Calculated properties

Within HSE, α-CdSO4 is found to have a calculated electronic band gap of 5.33 eV.
Sc$_6$NiSi$_3$ (Amm2, No. 38) was studied in GGA-PBE, where its volume per atom equals 19.1 A^3/atom.
Li$_3$Mn$_2$O$_4$ (P$\bar{4}$2c, No. 112) was studied in r²SCAN, where its volume per atom equals 10.4 A^3/atom.
Within r²SCAN, KMn$_2$AsS (Cmmm, No. 65) is found to have a calculated smallest direct gap of 1.26 eV.
SiHBr$_3$ (P6$_3$, No. 173) was studied in r2SCAN+D4, where its E$_{form}$ equals -0.69 eV per atom.
Li2AlGe (Fm-3m) was studied in r²SCAN, where its volume per atom equals 15.1 A^3/atom.
Within r2SCAN+D4, (PCl4)(Cl2)(Br3) (P1) is found to have an E$_{form}$ of -0.48 eV per atom.
Within HSE, Hf$_2$Nb$_2$O$_9$ (Ima2, No. 46) is found to have a calculated electronic band gap of 3.44 eV.
RbFe$_2$O$_3$(OH) (Ama2, No. 40) was studied in GGA-PBE, where its volume per atom equals 15.3 A^3/atom.
Within r2SCAN+D4, Hg$_3$F$_2$ (Cmce, No. 64) is found to have a volume per atom of 19.0 A^3/atom.
Within r2SCAN+rVV10, MgOs$_2$Si$_2$ (I4/mmm, No. 139) is found to have a volume per atom of 15.8 A^3/atom.
Within DD-r2SCANH with spin-orbit coupling, Ba$_2$LaPaO$_6$ (Fm$\bar{3}$m, No. 225) is found to have a calculated electronic band gap of 5.60 eV.
Within HSEsol, NaZnSb (P4/nmm) is found to have a volume per atom of 23.9 A^3/atom. Experimentally, NaZnSb (P4/nmm) has a volume of 24.61 Å³/atom (diffraction).
Within r²SCAN, BaSb$_2$O$_4$ (C2/c, No. 15) is found to have a calculated electronic band gap of 2.31 eV.
NiNbN2 (C2/m) was studied in r2SCAN+rVV10, where its density equals 6.16 g/cm^3, its crystal binding energy relative to isolated atoms equals 5.89 eV per atom and its N(E$_F$) equals 0.074 per eV per atom.
RbNi2Se2 (I4/mmm) was studied in r2SCAN+rVV10, where its maximum magnetic moment on an individual atom equals 0.97 μB, its saturation magnetization equals 0.27 T, its magnitude of the spin polarization at the Fermi level equals 37 % and its lowest energy among non-FM spin configurations, referenced to FM equals 6 meV per magnetic atom.
Within r2SCAN+U, NaV$_3$O$_8$ (C2/c, No. 15) is found to have a volume per atom of 10.7 A^3/atom. In the lab, NaV3O8 (P21/m) shows a volume of 14.65 Å³/atom (diffraction).
Ag$_2$MnSnSe$_4$ (Pmn2$_1$, No. 31) was studied in r2SCAN+rVV10, where its maximum magnetic moment on an individual atom equals 4.25 μB, its saturation magnetization equals 0.00 T and its lowest energy among non-FM spin configurations, referenced to FM equals -6 meV per magnetic atom.
NaAlS$_2$ (R$\bar{3}$m, No. 166) was studied in r2SCAN+rVV10, where its magnetization M equals 0.00 μ_B/atom.
Within GGA-PBEsol, Ba2CuF6 (Cmce) is found to have a volume per atom of 14.9 A^3/atom. In experiments on it, the volume is 15.09 Å³/atom (diffraction).
Rb$_2$Mn$_2$O$_3$(TeO$_3$)$_2$ (R3m, No. 160) was studied in r2SCAN+U, where its magnetization M equals 0.00 μ_B/atom.
LaMnSbO (P4/nmm, No. 129) was studied in r2SCAN+U, where its maximum magnetic moment on an individual atom equals 4.35 μB, its saturation magnetization equals 0.00 T and its lowest energy among non-FM spin configurations, referenced to FM equals -248.9 meV per magnetic atom. In experiments on it, the ordered moment is 3.45 μB (for Mn, 1.5 K, neutron powder diffraction).
Within r2SCAN+U+rVV10, MnNbBr$_6$ (R$\bar{3}$, No. 148) (remark: the magnetic order is undecided) is found to have a maximum magnetic moment on an individual atom of 4.51 μB and a saturation magnetization of 0.00 T.
Rb$_2$Ti$_3$F$_{14}$ (P321, No. 150) was studied in r2SCAN+U, where its density equals 3.10 g/cm^3 and its energy above the convex hull of competing phases equals 21 meV/atom.